{"formula": "Fe2CrCSn", "sg": "P4/mmm", "case": "-1% biaxial strain in the (001) plane", "xc": "PBEsol", "volume [A^3/atom]": 11.2}
{"formula": "D0a NbPt3", "xc": "r2SCAN", "volume [A^3/atom]": 15.7, "lab value": "NbPt3 (P21/m): volume = 15.35 Å³/atom (diffraction)"}
{"formula": "manganese ditelluride", "sg": "P63mc", "xc": "r²SCAN+rVV10", "volume [A^3/atom]": 26.8, "lab value": "MnTe2 (Pa-3): volume = 27.89 Å³/atom (diffraction)"}
{"formula": "RhPt8", "sg": "I4/mmm", "case": "-0.75% uniaxial strain along [001]", "xc": "r²SCAN+SOC", "volume [A^3/atom]": 15.1}
{"formula": "ordered TiS1.5Te0.25Se0.25", "sg": "P1", "xc": "r²SCAN+D3(BJ)", "volume [A^3/atom]": 20.6}
{"formula": "HfMo5", "sg": "Cmmm", "xc": "PET-OMat-S (machine-learned potential)", "volume [A^3/atom]": 16.5}
{"formula": "ZrSnSSe3", "sg": "Cm", "case": "+0.8% biaxial strain in the (100) plane", "xc": "r²SCAN+D3(BJ)", "volume [A^3/atom]": 25.7}
{"formula": "Eu4MgIn3", "sg": "R-3m", "xc": "PBEsol", "volume [A^3/atom]": 29.1}
{"formula": "Pt7Pd", "sg": "Fm-3m", "case": "+1.5% biaxial strain in the (001) plane", "xc": "EAM (force field)", "volume [A^3/atom]": 15.1}
{"formula": "Bi2Si3O9", "sg": "P63/m", "case": "+1.5% biaxial strain in the (10-10) plane", "xc": "SevenNet-l3i5 (machine-learned potential)", "volume [A^3/atom]": 14.8}
{"formula": "Mo3GaC2", "sg": "P63/mmc", "xc": "PET-OMat-S (machine-learned potential)", "volume [A^3/atom]": 12.5}
{"formula": "Zr4PtIn2Ga", "sg": "P4mm", "xc": "PET-MAD-S 1.6 (machine-learned potential)", "volume [A^3/atom]": 20.2}
{"formula": "In2CS", "sg": "I-42d", "xc": "SevenNet-l3i5 (machine-learned potential)", "volume [A^3/atom]": 21.2}
{"formula": "Ba3V2O8", "sg": "R-3m", "xc": "PET-MAD-S 1.6 (machine-learned potential)", "volume [A^3/atom]": 15.8, "lab value": "volume = 15.79 Å³/atom (diffraction)"}
{"formula": "Sc2Pd4ZnIn", "sg": "C2", "xc": "PET-OMAD-S (machine-learned potential)", "volume [A^3/atom]": 16.2}
{"formula": "HfVSe3Te", "sg": "Pm", "case": "spins alternating (001) planes", "xc": "rev-vdW-DF2", "volume [A^3/atom]": 23.5}
{"formula": "WCoRu3", "sg": "Cm", "case": "+0.5% uniaxial strain along [001]", "xc": "r2SCAN", "volume [A^3/atom]": 13.4}
{"formula": "ordered InSe0.5S0.5", "sg": "P21/m", "xc": "LDA", "volume [A^3/atom]": 26.5}
{"formula": "LaZnSi", "sg": "P-6m2", "xc": "PBEsol", "volume [A^3/atom]": 21.8}
{"formula": "PSeO", "sg": "I4/mmm", "xc": "r2SCAN", "volume [A^3/atom]": 15.1}
{"formula": "CdIrNiGa", "sg": "F-43m", "xc": "HSEsol", "volume [A^3/atom]": 14.2}
{"formula": "Sr3SiO", "sg": "Pnma", "case": "+2.4% biaxial strain in the (001) plane", "xc": "r2SCAN", "volume [A^3/atom]": 26.6, "lab value": "unstrained Sr3SiO (Pnma): volume = 25.54 Å³/atom (diffraction)"}
{"formula": "BaHfSb2O8", "sg": "C2/m", "case": "-1.5% biaxial strain in the (001) plane", "xc": "HSE06", "volume [A^3/atom]": 17.2}
{"formula": "AgIn8", "sg": "I4/mmm", "case": "at 4 GPa", "xc": "PET-OMAD-S (machine-learned potential)", "volume [A^3/atom]": 22.6}
{"formula": "La2FeRhGe4", "sg": "Amm2", "case": "-0.75% biaxial strain in the (010) plane", "xc": "r2SCAN", "volume [A^3/atom]": 19.8}
{"formula": "V5Ru4Co", "sg": "P4/mmm", "case": "-1.5% biaxial strain in the (001) plane", "xc": "PET-OMat-S (machine-learned potential)", "volume [A^3/atom]": 13.2}
{"formula": "Ru6PtNi2", "sg": "P-3m1", "xc": "r²SCAN+SOC", "volume [A^3/atom]": 13.2}
{"formula": "CuW8", "sg": "I4/mmm", "xc": "PBEsol", "volume [A^3/atom]": 15.4}
{"formula": "Ag3NbS3Se", "sg": "R3m", "xc": "PBEsol", "volume [A^3/atom]": 26.5}
{"formula": "4H-tin(IV) sulfide", "xc": "MACE-MPA-0+D3(BJ) (machine-learned potential)", "volume [A^3/atom]": 22.2}
{"formula": "carbon dioxide", "sg": "Pbcn", "xc": "rVV10", "volume [A^3/atom]": 14.2, "lab value": "CO2 (Pa-3): volume = 14.82 Å³/atom (150 K, diffraction)"}
{"formula": "CsCl-type RhIn", "sg": "Pm-3m", "case": "+3% biaxial strain in the (001) plane", "xc": "SG4", "volume [A^3/atom]": 16.6, "lab value": "unstrained RhIn (Pm-3m): volume = 16.32 Å³/atom (diffraction)"}